crystal & symmetry & system & experiment & theory & remark & result \\
\hline
MgS & P63mc & +3% biaxial strain in the (0001) plane, other dimensions held & - & r²SCAN+D4 & - & conduction-band effective mass 0.27 m_0 \\
hcp Ni & P63/mmc & - & Ni (fcc, Fm-3m): saturation moment per atom 0.6 μB & PBE & - & magnetization M 0.6 μ_B/atom \\
galena (lead sulfide) & - & +1% biaxial strain parallel to (001) & unstrained PbS (Fm-3m): volume 25.98 Å³/atom (200 K, diffraction) & PBE & - & V/N 28 A^3/atom \\
ReO3-type aluminum fluoride & - & - & AlF3 (R-3c): bulk modulus 53.06 GPa (powder, 295 K, diamond-anvil X-ray diffraction) & r²SCAN+SOC & - & bulk modulus K 141 GPa \\
B-type gadolinium oxide & - & -3.6% (001) biaxial strain, out-of-plane dimension fixed & - & rigid-ion Morse (force field) & - & strain energy 31.40 meV per atom; mean in-plane stress (negative in compression) -10.46 GPa \\
B2 AgCd & - & - & volume 18.46 Å³/atom (diffraction) & PET-OMat-S (machine-learned potential) & - & V/N 20 A^3/atom \\
Sn2Ge2SeTe3 & - & sheet, +1.6% biaxial strain in its plane & - & LDA & doubtful & IP 4.4 eV \\
Cd1 S4 Se1 Zn4 & R3m, no. 160 & - & - & PBEsol & - & conduction-band effective mass 0.14 m_0 \\
Co1 Ni1 Sn2 & Pmm2, no. 25 & ε = +2.4% along [100], all other strain components zero & - & LDA & - & calculated bandgap energy 0.0 eV \\
Ga1 In3 Li4 Se8 & R3m, no. 160 & +0.5% biaxial strain parallel to (0001) & - & PBE & - & perpendicular strain ε$_{⊥}$ along the (0001) normal -0.354 % \\
cubic zinc telluride & - & -0.5% biaxial strain parallel to (001) & unstrained ZnTe (zincblende, F-43m): band gap 2.3 eV & GW (G0W0 from PBE) & - & calculated bandgap energy 2.0 eV \\
Mo3 Te8 W1 & Imm2, no. 44 & under 6 GPa & - & HSEsol & - & calculated bandgap energy 0.8 eV \\
B1 Ga1 N2 & P3m1, no. 156 & -0.8% biaxial strain parallel to (0001) & - & r2SCAN & - & V/N 9 A^3/atom \\
As1 Mn1 Pt1 & P-62m, no. 189 & NM calculation & - & LDA & doubtful: it includes the strain energy of another functional's geometry & energy relative to the FM-initialized state 603.1 meV per Mn atom \\
C1 Fe1 Mn2 Sn1 & P4/mmm, no. 123 & under 2 GPa & - & PBEsol & - & magnetization M 0.7 μ_B/atom \\
CsCl-type CsF & Pm-3m & - & CsF (rock-salt, Fm-3m): bulk modulus 23.5 GPa & PBE+D3(BJ) & - & bulk modulus K 27 GPa \\
zirconium titanate (ZrTiO$_{4}$) & Pmma, no. 51 & -1.5% biaxial strain parallel to (001) & - & r2SCAN & - & V/N 13 A^3/atom \\
h-boron nitride & - & under uniaxial strain of +2% in the [1-100] direction & - & r²SCAN+rVV10 & doubtful & reciprocal of the direction-averaged inverse hole effective mass 1.001 m_0 \\
Ge1 N8 Si5 & Pm, no. 6 & - & - & PBE0 & - & calculated lowest direct band-gap energy E$_{dir}$ 6.346 eV \\
Al1 Co1 Ni1 & F-43m, no. 216 & - & - & PBEsol & - & ΔH$_{f}$ 0.1 eV/atom \\
silver orthovanadate (Ag$_{3}$VO$_{4}$) & C2/c, no. 15 & -1.5% biaxial strain parallel to (001) & unstrained Ag3VO4 (C2/c): highest zone-centre phonon 822 cm⁻¹ (powder, 295 K, Raman spectroscopy) & PBEsol & without LO-TO splitting & highest-frequency Γ mode without LO–TO splitting 798 cm⁻¹ \\
Al3 O6 Sc1 & R3, no. 146 & - & - & LDA & - & calculated lowest direct band-gap energy E$_{dir}$ 5.269 eV \\
hexagonal molybdenum phosphide & - & ε = +3.6% along [11-20], all other strain components zero & - & PET-OMat-S (machine-learned potential) & - & strain energy 17.25 meV per atom; stress along the uniaxial loading direction (positive for tension) 10.25 GPa \\
Ga1 La2 O6 Ti1 & P4/mmm, no. 123 & under 5 GPa & - & r²SCAN+rVV10 & - & V/N 12 A^3/atom \\